Computed values

PET-MAD-S 1.6+D3(BJ) (machine-learned potential) gives Lu2O3 (space group Cmcm) (-1% biaxial strain in the (010) plane) a mean atomic volume of 12.2 Å^3/atom. Experimentally, unstrained Lu2O3 (I213) has a volume of 13.94 Å³/atom (diffraction).
r²SCAN+rVV10 gives Sn2Se3Te (space group P3m1) a mean atomic volume of 27.1 Å^3/atom.
TM predicts that Ta3WAs4 (space group Cm) (remark: doubtful: it includes the strain energy of another functional's geometry) has a ΔEf of -0.44 eV per atom.
r²SCAN+SOC predicts that AgCo2 (space group I4/mmm) has a total magnetic moment per atom of 1.19 μB per atom.
PET-OMat-S (machine-learned potential) gives Ga3YN4 (space group Pmm2) a mean atomic volume of 13.2 Å^3/atom.
MACE-MPA-0 (machine-learned potential) gives GaHf6As2 (space group P3) (remark: without LO-TO splitting) a highest Γ-point phonon frequency of 220 cm^-1.
LDA gives Hg3Cs3P2 (space group R-3m) (remark: doubtful: it includes the strain energy of another functional's geometry) a ΔEf of -0.14 eV per atom.
MS-PBEl predicts that Ni3Si (space group Pm-3m) ((110) biaxial strain, ε = +2%) has a calculated electronic band gap of 0.00 eV. Experimentally, unstrained Ni3Si (Pm-3m) has a band gap of 0 eV (metallic, no gap).
HSE06 predicts that NbLi3S2Se2 (space group Cmm2) ((100) biaxial strain, ε = -0.8%) has a longest Nb bond length in the first coordination shell of 2.390 Å.
ωB97X predicts that HfAg2Rb2Te4 (space group C2/m) (ε_biax = +2% in the (001) plane, all other strains zero) has a calculated electronic band gap of 4.99 eV.
PBEsol predicts that ZnIn4Sb4S (space group R3m) has a calculated electronic band gap of 0.00 eV.
r²SCAN predicts that Zn2AgMgTe4 (space group Ama2) has a bulk modulus B of 45 GPa.